At the PET-MAD-S 1.6 (machine-learned potential) level, AgRaSH (P4/nmm) shows an elastic constant C44 of 19.21 GPa, a Poisson's ratio (Hill average) of 0.327, a longitudinal speed of sound in a polycrystal of 3.172 km/s, a transverse speed of sound in a polycrystal of 1.608 km/s and an elastic Debye temperature of 188.7 K.

According to PBEsol, Mn5C3 (I4/mcm) (on the lattice of Mn5B3) (remark: doubtful: a control may not isolate what it is meant to, or may not be quite as described) has an elastic constant C44 of 77.98 GPa and a largest spin moment on one atom of 1.425 μB.

At the PET-MAD-S 1.6+D3(BJ) (machine-learned potential) level, CdHgMgS$_{3}$ (P3m1) shows an elastic constant C44 of 13.13 GPa, a Poisson's ratio (Hill average) of 0.384, a longitudinal speed of sound in a polycrystal of 4.011 km/s, a transverse speed of sound in a polycrystal of 1.744 km/s and an elastic Debye temperature of 202.3 K.

According to PET-OMat-S (machine-learned potential), Pb2CaNP (P4/mmm) has an elastic constant C44 of 20.72 GPa, a Poisson's ratio (Hill average) of 0.348, a longitudinal speed of sound in a polycrystal of 3.472 km/s, a transverse speed of sound in a polycrystal of 1.677 km/s and an elastic Debye temperature of 195.6 K.

At the PET-OMat-S (machine-learned potential) level, AlFeHf$_{2}$ (P4/mmm) shows an elastic constant C44 of 48.11 GPa, a Poisson's ratio (Hill average) of 0.363, a longitudinal speed of sound in a polycrystal of 4.136 km/s, a transverse speed of sound in a polycrystal of 1.919 km/s and an elastic Debye temperature of 248.7 K.

According to PET-OMat-S (machine-learned potential), CuPdHf (I4mm) has an elastic constant C44 of 59.88 GPa, a Poisson's ratio (Hill average) of 0.329, a longitudinal speed of sound in a polycrystal of 4.331 km/s, a transverse speed of sound in a polycrystal of 2.187 km/s and an elastic Debye temperature of 288.9 K.

At the MACE-MPA-0 (machine-learned potential) level, Rh$_{6}$Zr$_{7}$ (R-3m) shows an elastic constant C44 of 35.36 GPa, a Poisson's ratio (Hill average) of 0.339, a longitudinal speed of sound in a polycrystal of 5.096 km/s, a transverse speed of sound in a polycrystal of 2.514 km/s and an elastic Debye temperature of 317.9 K.

According to MACE-MPA-0 (machine-learned potential), Sn$_{2}$Cd$_{7}$ (P-31m) has an elastic constant C44 of 8.86 GPa, a Poisson's ratio (Hill average) of 0.452, a longitudinal speed of sound in a polycrystal of 2.295 km/s, a transverse speed of sound in a polycrystal of 0.681 km/s and an elastic Debye temperature of 79.64 K.

According to PBEsol, InCuTe$_{2}$ (I-42d) has an elastic constant C44 of 28.34 GPa, a Poisson's ratio (Hill average) of 0.320, a longitudinal speed of sound in a polycrystal of 3.591 km/s, a transverse speed of sound in a polycrystal of 1.847 km/s and an elastic Debye temperature of 199.0 K. When it is measured, the Poisson's ratio is 0.313, the longitudinal speed of sound is 3.516 km/s (polycrystal, 295 K, ultrasonic pulse-echo), the transverse speed of sound is 1.853 km/s (polycrystal, 295 K, ultrasonic pulse-echo) and the Debye temperature is 195 K (chalcopyrite, calorimetric, 0 K value, low-temperature specific heat).

According to PET-OMat-S (machine-learned potential), TaFeSr$_{2}$O$_{6}$ (P4/mmm) has an elastic constant C44 of 80.16 GPa, a Poisson's ratio (Hill average) of 0.249, a longitudinal speed of sound in a polycrystal of 6.509 km/s, a transverse speed of sound in a polycrystal of 3.765 km/s and an elastic Debye temperature of 528.5 K.

According to MACE-MPA-0 (machine-learned potential), TiNiZn4Cd2 (P4/mmm) (remark: doubtful: it relaxed to a cell whose proportions differ from the given one's by over 8%) has an elastic constant C44 of 59.30 GPa, a Poisson's ratio (Hill average) of 0.326, a longitudinal speed of sound in a polycrystal of 4.226 km/s, a transverse speed of sound in a polycrystal of 2.150 km/s and an elastic Debye temperature of 285.3 K.

At the PET-MAD-S 1.6 (machine-learned potential) level, AuBGeS4 (I-4) shows an elastic constant C44 of 18.03 GPa, a Poisson's ratio (Hill average) of 0.358, a longitudinal speed of sound in a polycrystal of 4.388 km/s, a transverse speed of sound in a polycrystal of 2.066 km/s and an elastic Debye temperature of 255.8 K.